Task: estimate the r²SCAN result for OsSbSe [P2_1/c].
Answer: elastic shear modulus 98 GPa and Young's modulus 241 GPa

Q: What does r²SCAN give for Ag(BF4)F [I-4]?
A: The formation energy is -2.32 eV per atom.

Q: What does PBEsol give for Li2CaHfO4 [I-4m2]?
A: The formation energy is -2.84 eV per atom.

Q: What does PBE give for Co3H2 [I4/mmm]?
A: The net magnetic moment μ is 0.00 μB per atom.

Q: What does r2SCAN+D4 give for NOCl [Pnma]?
A: The formation energy is -0.05 eV per atom.

Q: What does r2SCAN+rVV10 give for TiMn4Cu2Sn [I4/mmm]?
A: The crystallographic density Dx is 7.21 g cm⁻³, the cohesive energy is 3.84 eV per atom and the N(EF) is 0.577 per eV per atom.

Q: What does GW (G0W0 from r2SCAN) give for LuTaO4 [P2_1]?
A: The calculated bandgap energy is 5.53 eV.

Q: What does r²SCAN give for PdSnF6 [R-3]?
A: The crystallographic density Dx is 4.99 g cm⁻³, the energy above the convex hull of competing phases is -59 meV/atom and the cohesive energy is 3.81 eV per atom.

Task: estimate the r2SCAN+rVV10 result for AgHgSbSe2S [Cmc21].
Answer: calculated bandgap energy 0.85 eV

Q: What does PBE give for ZrPdSb [Pnma]?
A: The elastic shear modulus is 34 GPa and the Young's modulus is 93 GPa.

Q: What does PBE give for AgTe [Pbca]?
A: The formation energy is -0.04 eV per atom.

Task: estimate the PBE result for LiCu3TiSe4 [P-43m].
Answer: crystallographic density Dx 4.89 g cm⁻³, energy above the convex hull of competing phases -47 meV/atom and cohesive energy 3.83 eV per atom

Q: What does PBEsol+U+V (U and V by linear response) give for TiOF [Pmn21] (element: Ti)?
A: The largest magnetic moment on any atom calculated with PBEsol+U+V is 0.68 μB.

Task: estimate the r2SCAN+rVV10 result for Cs4Zr3Br12 [R-3m].
Answer: net magnetic moment μ 0.00 μB per atom

Q: What does r2SCAN+U give for Ag3V2F14 [P3]?
A: The calculated minimum direct band gap is 0.12 eV.

Q: What does r2SCAN+rVV10 give for BaSb2O4 [P-1]?
A: The net magnetic moment μ is 0.00 μB per atom.

Q: What does PBE give for AlB2-type CaB2?
A: The net magnetic moment μ is 0.00 μB per atom.

Task: estimate the optB86b-vdW result for KSrAs [P6_3/mmc].
Answer: calculated minimum direct band gap 0.64 eV

Q: What does r2SCAN+U give for Fe2BTe4O12 [I2_12_12_1]?
A: The elastic shear modulus is 16.1 GPa and the Young's modulus is 40.5 GPa.

Q: What does r²SCAN give for Li2NiSi3 [P6_3/mmc]?
A: The average volume per atom is 13.2 Å³ per atom.

When SrFeO3 (Pm-3m) is measured, the ordered moment is 2.7 μB (perovskite, for Fe, 77 K, helical spin structure) and the saturation moment per atom is 0.7 μB (in a saturating field, 4 K, pulsed-field magnetization along [111]).
Task: estimate the r²SCAN result for cubic perovskite SrFeO3 [Pm-3m].
Answer: largest atomic magnetic moment 3.21 μB, μ_0M_s 0.82 T, magnitude of the spin polarization at the Fermi level 10 % and E(lowest non-FM order) − E(FM) 6 meV per magnetic atom

Q: What does r²SCAN give for KPbNbTcO6 [P4/nmm]?
A: The largest atomic magnetic moment is 1.56 μB, the μ_0M_s is 0.00 T and the E(lowest non-FM order) − E(FM) is -127 meV per magnetic atom.

Task: estimate the r2SCAN+rVV10 result for Cs3MnI5 [I4/mcm].
Answer: formation energy -1.49 eV per atom

Q: What does r²SCAN give for Li4Sb2S7 [C2]?
A: The net magnetic moment μ is 0.00 μB per atom.